DFT results

* orthorhombic tantalum disilicide (TaSi₂) (Cmcm, #63): r2SCAN+SOC mean atomic volume 14.9 Å³ per atom [lab value: TaSi2 (P6422): volume = 14.47 Å³/atom (diffraction)]
* tetragonal SrLiAs (P4/nmm, #129): DFT (PBEsol) mean atomic volume 22.7 Å³ per atom [lab value: SrLiAs (Pnma): volume = 23.13 Å³/atom (295 K, diffraction)]
* orthorhombic DySBr (Pmmn, #59): DFT-LDA magnetic moment per atom 1.67 μ_B/atom
* rhombohedral ordered In₀.₂₅Ga₀.₇₅P₀.₇₅As₀.₂₅ (R3m, #160): HSE06 hybrid DFT mean atomic volume 22.3 Å³ per atom
* LaNbO4 (I41/a): evGW@r2SCAN calculated energy band gap 7.03 eV [lab value: LaNbO4 (C2/c): optical gap = 4.35 eV (from a fit that allows for excitons, at an unstated temperature, by diffuse reflectance, on a powder)]
* rhombohedral Mo₃ZrTi₄C₄ (R3m, #160): r2SCAN meta-GGA crystal density 6.449 g/cm3, mean NN distance 2.115 Å, lattice constant a 6.086 Å, c 14.90 Å, average Zr-site bond length (3 nearest neighbors) 2.290 Å
* hexagonal beryllium oxide (BeO) (P6₃/m, #176): WC calculated direct gap E_g,dir 6.517 eV [lab value: BeO (wurtzite, P63mc): band gap = 10.6 eV]
* Zr2SbS (R3m): BLYP (remark: doubtful: it includes the strain energy of another functional's geometry) formation energy per atom -0.98 eV per atom
* Y4ZnSi3 (P4/mmm): BLYP formation energy per atom -0.40 eV per atom
* monoclinic Rb₂K₂AgF₅ (C2/m, #12): PET-MAD-S 1.6+D3(BJ) (machine-learned potential) formation energy per atom -2.58 eV per atom
* CdAlBiS (R3m): r2SCAN+rVV10 (remark: doubtful: it includes the strain energy of another functional's geometry) formation energy per atom -0.41 eV per atom
* tetragonal ordered Cs₀.₅K₀.₅GaPb (P4mm, #99): SevenNet-0 (machine-learned potential) (remark: without LO-TO splitting) highest phonon wavenumber at q = 0 (without LO–TO splitting) 121 cm⁻¹
* rhombohedral ordered Cd₀.₆Hg₀.₄S (R3m, #160), -2% [0001] uniaxial strain: Stillinger-Weber (force field) mean atomic volume 24.7 Å³ per atom
* hexagonal GaRuSc (P6̄2m, #189): WC mean atomic volume 16.0 Å³ per atom
* Ag (Fm-3m), +1.5% biaxial strain in the (111) plane: DFT (PBEsol) intrinsic resistivity at 300 K 1.8 μΩ·cm [lab value: unstrained Ag (fcc, Fm-3m): resistivity = 1.62 μΩ cm (293 K)]
* Gd3ScO (Pm-3m): DFT (PBEsol) (remark: not the ground state) formation energy per atom -1.18 eV per atom